## CuGe₃Ni₅ (P6₃/mcm)
r²SCAN results
magnetic moment: 0.00 μB per atom

## MnO₃Si clinopyroxene
r²SCAN+U results
bulk modulus: 83 GPa
experimental value: bulk modulus = 102 GPa (clinopyroxene P21/c)

## KSScSe (R3m)
the study of doping limits (r²SCAN+rVV10, against HSE06's band edges) results
p-type doping limit above the valence-band top: -0.41 eV
n-type doping limit below the conduction-band bottom: -0.71 eV
higher doping limit: -0.41 eV

## Zr3Ta8C7 (P-3m1)
GGA-PBEsol results
formation energy: -0.76 eV per atom

## (010)-oriented Ge₃Ir₃K₂ surface (Cmcm)
r²SCAN results
surface energy: 0.24 J/m²

## Au₅Bi₂Cu₁₇ (I4/mmm)
r²SCAN results
magnetic moment: 0.00 μB per atom

## FeNi₂Te (Cmcm)
r²SCAN results
volume: 15.3 Å³ per atom

## LiRh₂Si₂ (P4/mbm)
r²SCAN results
bulk modulus: 180 GPa

## (110)-oriented AlAuTe₂ surface (I4̄2d)
RPBE results
adsorption energy of H by RPBE: 0.68 eV

## Ba₃KO₆Ta (R3̄c)
r²SCAN results
volume: 17.4 Å³ per atom

## CaNdAlO4 (Cmcm), (010) surface
the study of adsorption in HSE06 (starting from r²SCAN's structures) results
adsorption energy of O by HSE06: 2.50 eV
adsorption energy of H2O by HSE06: -0.90 eV
adsorption energy of O less that of H2O by HSE06: 3.40 eV

## M'-YTaO4 (P2/c)
r²SCAN results
shear modulus: 76 GPa
Young's modulus: 197 GPa
experimental value: YTaO4 (P2/c): Young's modulus = 182 GPa (film, nanoindentation)

## InMg₁₁S₄Se₈ (P1), no spin
HSEsol results
volume: 25.0 Å³ per atom

## Zr12O23 (P1)
r²SCAN results
volume: 12.1 Å³ per atom

## Ba₁₂S₂₈SnZn₁₂Zr (I4/m)
HSEsol results
calculated band gap: 2.52 eV

## F₃Ga (R3̄c), no spin
r²SCAN results
formation energy: -2.89 eV per atom
experimental value: F3Ga (R-3c): formation enthalpy = -1175 kJ/mol, or -3.045 eV/atom